crystal; space group; theory; result; measured
GeS₂ (germanium(IV) sulfide); I4̄2d; r²SCAN; "pressure coefficient of the band gap dE_g/dP -109 meV/GPa; theoretical band gap volume deformation potential 2.40 eV; theoretical derivative of the smallest direct gap with respect to ln V 0.03 eV; bulk modulus 22.0 GPa"; GeS2 (amorphous): bulk modulus 13.5 GPa
SrCoSeO₆; C2; r2SCAN+U; "pressure coefficient of the band gap dE_g/dP -8.6 meV/GPa; theoretical band gap volume deformation potential 0.98 eV; theoretical derivative of the smallest direct gap with respect to ln V 0.98 eV; d ln M/d ln V 0.73; bulk modulus 114 GPa"; -
Cs4CdSb2Cl12; R-3m; r2SCAN+rVV10; "pressure coefficient of the band gap dE_g/dP -115 meV/GPa; theoretical band gap volume deformation potential 2.13 eV; bulk modulus 18.5 GPa"; -
C₂₄H₂₀BRb (rubidium tetraphenylborate); I4̄2m; r2SCAN+rVV10; "pressure coefficient of the band gap dE_g/dP -129 meV/GPa; theoretical band gap volume deformation potential 1.25 eV; theoretical derivative of the smallest direct gap with respect to ln V 0.79 eV; bulk modulus 9.7 GPa"; -
calcium aluminum telluride CaAl₂Te₄; Cccm; r2SCAN+rVV10; "pressure coefficient of the band gap dE_g/dP -34.7 meV/GPa; theoretical band gap volume deformation potential 1.05 eV; theoretical derivative of the smallest direct gap with respect to ln V -0.03 eV; bulk modulus 30.2 GPa"; -
YAg3Se3; R-3; r²SCAN; "pressure coefficient of the band gap dE_g/dP 0.6 meV/GPa; theoretical band gap volume deformation potential -0.03 eV; theoretical derivative of the smallest direct gap with respect to ln V -0.03 eV; bulk modulus 46.5 GPa"; -
yttrium magnesium indium sulfide YMgInS₄; Imma; r²SCAN; "pressure coefficient of the band gap dE_g/dP 15.0 meV/GPa; theoretical band gap volume deformation potential -1.06 eV; theoretical derivative of the smallest direct gap with respect to ln V -1.06 eV; bulk modulus 70.7 GPa"; -
Sb₂S₃ (antimony(III) sulfide); P1̄; r2SCAN+rVV10; "pressure coefficient of the band gap dE_g/dP -164 meV/GPa; theoretical band gap volume deformation potential 2.38 eV; theoretical derivative of the smallest direct gap with respect to ln V 2.16 eV; bulk modulus 14.5 GPa"; Sb2S3 (Pnma): pressure slope of the gap -70 meV/GPa, bulk modulus 27.2 GPa (300 K, synchrotron powder XRD)
VCrAl; I4mm; r²SCAN; "pressure coefficient of the band gap dE_g/dP -16.0 meV/GPa; theoretical band gap volume deformation potential 1.92 eV; theoretical derivative of the smallest direct gap with respect to ln V 2.24 eV; d ln M/d ln V 1.86; bulk modulus 120 GPa"; -
γ-manganese monosulfide; -; r²SCAN; "pressure coefficient of the band gap dE_g/dP -60.3 meV/GPa; theoretical band gap volume deformation potential 3.61 eV; theoretical derivative of the smallest direct gap with respect to ln V 3.55 eV; d ln M/d ln V 0.24; bulk modulus 59.9 GPa"; MnS (Fm-3m): bulk modulus 81 GPa (298 K, isothermal)
FeRhF6; R-3; r2SCAN+U; "pressure coefficient of the band gap dE_g/dP 22.7 meV/GPa; theoretical band gap volume deformation potential -0.90 eV; theoretical derivative of the smallest direct gap with respect to ln V -1.12 eV; d ln M/d ln V 0.03; bulk modulus 39.5 GPa"; -
PdP2; Pa-3; r²SCAN; "pressure coefficient of the band gap dE_g/dP 27.8 meV/GPa; theoretical band gap volume deformation potential -4.23 eV; theoretical derivative of the smallest direct gap with respect to ln V -2.99 eV; bulk modulus 152 GPa"; -
Ba₃Sr₃As₂P₄; P6̄2m; r2SCAN+rVV10; "pressure coefficient of the band gap dE_g/dP 20.9 meV/GPa; theoretical band gap volume deformation potential -0.92 eV; theoretical derivative of the smallest direct gap with respect to ln V 0.07 eV; bulk modulus 44.0 GPa"; -
MgTiPd₂Bi₂ intermetallic; I4̄2d; r²SCAN; "pressure coefficient of the band gap dE_g/dP 51.0 meV/GPa; theoretical band gap volume deformation potential -4.86 eV; theoretical derivative of the smallest direct gap with respect to ln V -4.86 eV; bulk modulus 95.4 GPa"; -
SrCrF5; C2/c; r2SCAN+U; "pressure coefficient of the band gap dE_g/dP 25.8 meV/GPa; theoretical band gap volume deformation potential -1.74 eV; theoretical derivative of the smallest direct gap with respect to ln V -1.74 eV; d ln M/d ln V 0.05; bulk modulus 67.3 GPa"; -
FeNb₂O₆ (iron(II) niobate); P4₂/mnm; r2SCAN+U; "pressure coefficient of the band gap dE_g/dP -14.0 meV/GPa; theoretical band gap volume deformation potential 2.70 eV; theoretical derivative of the smallest direct gap with respect to ln V 2.54 eV; d ln M/d ln V 0.09; bulk modulus 194 GPa"; -